Calculated properties

* lanthanum gold germanide (LaAu₄Ge₂) [Cmmm, No. 65]: DFT (r2SCAN) magnetic moment 0.00 μB per atom
* Be2Sn2AsP3 [C2], interstitial Zn: the study of a defect (r2SCAN, against HSE06's band edges) defect's formation energy in mid-gap, under the growth that favours it 2.87 eV, interstitial's formation energy in mid-gap, from its element 2.60 eV
* Ta₂SeS₂ [P2₁/m, No. 11]: DFT (r2SCAN) density 8.86 g/cm³, energy above competing phases 28 meV/atom, cohesive energy 5.94 eV/atom, states at Fermi level 0.41 per eV per atom
* orthorhombic MgSnN₂: derived from HSE06, and from the study of doping limits (r2SCAN, against HSE06's band edges) span between the two doping limits 1.70 eV
* manganese vanadium oxide (MnV₂O₅) [Cmcm, No. 63]: r2SCAN+U formation energy -2.37 eV per atom
* CeMn₂Ge₄O₁₂ [P4/nbm, No. 125]: r2SCAN+U volume 12.6 Å³ per atom
* rhombohedral perovskite LaAlO₃ (112̄0): the study of adsorption in HSE06 (starting from r2SCAN's structures) adsorption energy of H by HSE06 1.07 eV
* Hf14ZrTaO32 [P1], (010) surface: DFT (r2SCAN) surface energy 1.59 J/m²
* platinum germanide (Pt₇Ge) [Fm3̄m, No. 225], (111)-oriented surface: the study of adsorption in BEEF-vdW (on RPBE's structures) spread of the adsorption energy of CO over BEEF-vdW's ensemble 0.22 eV
* scandium iridium silicide (Sc₃Ir₅Si₂) [P4/mbm, No. 127]: DFT (r2SCAN) density 12.20 g/cm³, energy above competing phases 19 meV/atom, cohesive energy 6.75 eV/atom, states at Fermi level 0.24 per eV per atom
* zinc arsenide (ZnAs) [Pbca, No. 61]: DFT (r2SCAN) volume 19.4 Å³ per atom; vs expt.: volume 19.46 Å³/atom (100 K, diffraction)
* TiXe₁₅N₁₆H₁₆O₄₈F₃₂ [Cm, No. 8]: hybrid DFT (HSE06) calculated band gap 0.00 eV
* Ti₈C₃N₂ (201̄) [C2/m, No. 12]: DFT (r2SCAN) (remark: on the Ti2C side of (20−1), O next to Ti, H to C) energy of H2O's fragments side by side in r2SCAN -2.09 eV
* L12 Mn₃Sb (110): DFT (r2SCAN) surface energy 1.08 J/m²
* PdTe2 [P-3m1]: vdW-DF-cx formation energy -0.34 eV per atom; vs expt.: formation enthalpy -75.75 kJ/mol (298.15 K, solution calorimetry)
* MoAlGe [P3212], (10-10) surface: DFT (r2SCAN) surface energy 1.96 J/m²